First-principles data

K6Si2O7 in P21/c, +0.8% uniaxial strain along [010] by PET-OMAD-S (machine-learned potential) → volume 16.9 A^3/atom [experimental value: unstrained K6Si2O7 (P21/c): volume = 17.05 Å³/atom (diffraction)]